| Compound | Symmetry | System | Method | Remark | Result | experimental value |
|---|---|---|---|---|---|---|
| ZrTiGeSi3 | No. 5 | (100) face, 8.7 Å film | MACE-MPA-0 (machine-learned potential) | - | surface energy 1.53 J/m2 | - |
| Sb2Se3 (antimony selenide) | No. 14 | 2D sheet, 1 layer | vdW-DF-C09 | - | ionization potential 5.13 eV | Sb2Se3 (orthorhombic, Pbnm setting, Pnma): ionisation energy 5.13 eV ((100) face, XPS valence band edge and secondary electron cut-off) |
| Mg2LaSnGe | No. 107 | (100) face, 13.2 Å film | HSE | doubtful: it includes the strain energy of another functional's geometry | surface energy 1.07 J/m2 | - |
| Sc4Sb3AsO12 | No. 160 | - | HSE12s | - | computed band gap 4.89 eV | - |
| Ni4AuS8 | F-43m | - | r²SCAN+rVV10 | - | density of states within about 0.4 eV of the Fermi level 0.507 states/eV per atom | - |
| Ti4Ta4W3 | C2/m | (100) surface, 14.4 Å film | r²SCAN+SOC | doubtful: it includes the strain energy of another functional's geometry | surface energy 2.21 J/m2 | - |
| Ti3NbFe2 | No. 123 | (110) face, 10.4 Å film | GGA-PBEsol | - | surface energy 2.43 J/m2 | - |
| Co2PtNi3 | No. 38 | (010) face, 7.7 Å film | r²SCAN | - | surface energy 2.28 J/m2 | - |
| Al6Ge5 | No. 167 | - | r²SCAN | - | lattice constant a 11.44 Å; lattice constant c 11.65 Å | - |
| GaB3N3P | No. 156 | (11-20) face, 4.3 Å film | HSE | - | surface energy 0.69 J/m2 | - |
| RuPtNi2 | No. 123 | Au_Pt center, 1 in 8 | r²SCAN | - | lattice constant a 2.646 Å; lattice constant c 7.165 Å; mean distance from the doped site to its 12 nearest neighbours 2.662 Å; change in volume per atom 0.479 % | - |
| Mg2PtSn | No. 194 | (0001) face, 16.9 Å film | mTASK | doubtful | work function 1.52 eV | - |